Simulation summary

r2SCAN+rVV10, with faces that a learned potential relaxed and DFT didn't predicts that CsCeTe₄ (space group P4/nbm, #125) (face: (0 0 1)) has an energy of formation of a 5 nm nanocrystal based on surface slabs optimised with an ML potential instead of DFT of -1.025 eV/atom.
r2SCAN+rVV10 gives Ag₄TiTe₄ (space group P4̄3m, #215) a magnetic moment per atom of 0.00 Bohr magnetons per atom.
VASP (PBEsol with hybrid band edges) predicts that ZnTe (dopant: P, doping density: 10^17.75/cm³, growth: 1000 °C at anion share 0.5) has a log10 p (cm^-3) of 17.71, a base-10 logarithm of the compensating charge per cubic centimeter of 14.61 and a supersaturation Δμ of -0.686 eV.
r2SCAN+rVV10 predicts that a (310)-oriented cubic antiperovskite lithium oxychloride surface has a specific surface energy of 0.77 J/m2.
a calculation of Ce³⁺'s light (PBEsol ΔSCF and a learned potential's force constants) gives LaBr₂F (space group P6₃/mmc, #194) a Ce³⁺ emission bandwidth at 300 K (each of the two bands) of 164 meV.
r²SCAN gives Sr₃O(CO₄) (space group I4/mcm, #140) an atomic volume of 12.9 A^3/atom.
VASP (PBE) predicts that the Si-polar 3C-SiC(111) surface with a mixed 2:1 H/Br termination has a reaction energy for surface grafting of -0.228 eV per site, an ionisation potential of 6.26 eV and an electron affinity of 4.91 eV.
PET-MAD, on structures that it relaxed and DFT didn't gives a (210)-oriented LaIrZn surface (space group Pnma, #62) (remark: on (210), nearest to Ir and La) a co-adsorption energy of neighbouring CH₄ fragments from a machine-learning interatomic potential at its own optimised geometries of 0.10 eV.
VASP (mBJ) gives a 0.95 µm, 1×10¹⁵ cm⁻³ doped AlInSb₂ layer a reverse breakdown voltage V_BR of 27.5 V, a log₁₀ tunnelling current density at breakdown of -13.7 A/cm², an electron drift velocity at breakdown of 0.383 10⁷ cm/s and a field strength for a hole impact ionisation rate of 10⁴ per cm of 0.305 MV/cm.
r²SCAN gives a (101)-oriented LaPd₂Si surface (space group Pnma, #62) a specific surface energy of 1.11 J/m2.
r²SCAN gives Sr₂MgGe₂ (space group Cmcm, #63) an E_f of -0.66 eV/atom.
r2SCAN+rVV10 predicts that Cs₂CeB₆O₁₂ (space group R3̄, #148) has a volumetric mass density of 3.76 g cm⁻³, an energy above the convex hull of competing phases of 40 meV/atom and a crystal binding energy relative to isolated atoms of 6.46 eV/atom.
r2SCAN+rVV10 predicts that thallium(I) oxide (space group P3̄m1, #164) has a volumetric mass density of 10.32 g cm⁻³, an energy above the convex hull of competing phases of -82 meV/atom and a crystal binding energy relative to isolated atoms of 3.20 eV/atom. When Tl2O (R-3m) is measured, the cohesive energy is 2.69 eV per atom (heats of formation). When Tl2O (rhombohedral, R-3m) is measured, the density is 10.36 g/cm³.
r²SCAN gives TaCo₂Ni (space group R3̄m, #166) (remark: the magnetic order is undecided) a maximum local magnetic moment of 0.70 μB, a spontaneous magnetization of 0.24 T, a spin polarization ratio at the Fermi energy (absolute value) of 68 % and a FM stabilisation energy against the most favourable competing order of 1 meV per magnetic atom.
GGA-PBE gives a (100)-oriented L10 PtZn surface (space group P4/mmm, #123) an electron work function of 4.41 eV.
r²SCAN predicts that a (201)-oriented FeB-type titanium monoboride surface has a specific surface energy of 3.28 J/m2.